Computed values

Within r2SCAN+D3(BJ)-ATM, Al₄CO₄ (Cmc2₁, orthorhombic) (+2% uniaxial strain along [010]) is found to have a volume of 12.4 Å^3/atom. Measurements on unstrained Al4CO4 (Cmc21) find a volume of 12.46 Å³/atom (diffraction).

La₂C (P4/mmm, tetragonal) was studied in r²SCAN, where its volume equals 26.5 Å^3/atom.

Within HISS, TaNi5 (Cmmm) (-0.75% biaxial strain in the (001) plane) is found to have a volume of 11.2 Å^3/atom.

Within PET-OMat-S+D3(BJ) (machine-learned potential), AlP (P4₂/mnm, tetragonal) is found to have a volume of 21.2 Å^3/atom.

Within r2SCAN+D3(BJ)-ATM, LaSbO₄ (I4₁/a, tetragonal) is found to have a volume of 14.3 Å^3/atom.

Within SevenNet-l3i5 (machine-learned potential), Cu₂PS₄ (I4̄2m, tetragonal) (-1.2% biaxial strain in the (001) plane) is found to have a volume of 19.6 Å^3/atom.

Tl₂CdGeS₄ (I4̄2m, tetragonal) was studied in PET-MAD-S 1.6 (machine-learned potential), where its volume equals 25.2 Å^3/atom.

RbIn₄I₅ (I4/m, tetragonal) (+1.5% biaxial strain in the (001) plane) was studied in LDA, where its volume equals 40.1 Å^3/atom.